Simulation summary

Calculations on Sc2ZrN3 [No. 164] with rMS-RPBEl yield a computed E_gap of 0.0 eV.
With rSCAN, we obtain for BaSrSn2N4 [I-4] (remark: doubtful: the cell and its end members may not have kept one structure) an enthalpy of mixing ΔH_mix from the I-42d end members BaSnN2 and SrSnN2 of 11.51 meV atom⁻¹.
With PBEsol, we obtain for Be2Zn2S3Te [No. 38] (P = 4 GPa) a cell volume per atom of 18 A^3/atom.
With r2SCAN, we obtain for Na3TaSSe3 [No. 160] (in the Ag3TaSSe3 lattice) a mean NN distance of 2.418 Å and a mean distance between the sodium site and the 4 closest atoms of 2.598 Å.
With HSE06, we obtain for InGaB2P3Sb [No. 8] a cell volume per atom of 18 A^3/atom.
With rev-vdW-DF2, we obtain for TaTiZnGa [No. 119] a ΔE_f of -0.2 eV atom⁻¹.
With r2SCAN, we obtain for Co2ZnSn [No. 225] ((110)-plane biaxial strain: +1.6%) a D_calc of 9.307 g/cc, a mean NN distance of 2.569 Å, a minimum first-shell distance around Co of 2.566 Å, a longest Co–neighbour distance in the first coordination sphere of 2.627 Å and a perpendicular strain ε_⊥ along the (110) normal of -1.142 %.
With r2SCAN, we obtain for MgCdSi2Sb2P2 [No. 5] a D_calc of 4.100 g/cc, a mean NN distance of 2.438 Å, an a-axis length of 8.473 Å, a cell parameter along the b axis of 11.15 Å, a unit-cell edge length c of 5.897 Å and an angle β between the conventional lattice vectors a and c of 133.6 deg.
With MACE-MPA-0 (machine-learned potential), we obtain for AlRuAs [No. 129] a ΔE_f of -0.4 eV atom⁻¹.
With MACE-MPA-0 (machine-learned potential), we obtain for A15 iron ((001)-plane biaxial strain: +1.2%) a cell volume per atom of 12 A^3/atom. In the lab, unstrained Fe (Im-3m) shows a volume of 11.64 Å³/atom (10 K, diffraction).
With N12-SX, we obtain for Cu3Ni [No. 225] (in the Cu3Al lattice) a computed E_gap of 0.0 eV. Experiment gives unstrained Cu0.75Ni0.25 (alloy, Fm-3m) a band gap of 0 eV (metallic, no gap).
With PBEsol, we obtain for In3Al3Sb2As4 [No. 156] a G_VRH of 28.08 GPa, a polycrystalline Young's modulus (Hill) of 72.14 GPa, a C11 of 98.53 GPa, a C12 of 38.91 GPa, a C13 of 30.53 GPa and a C33 of 105.1 GPa.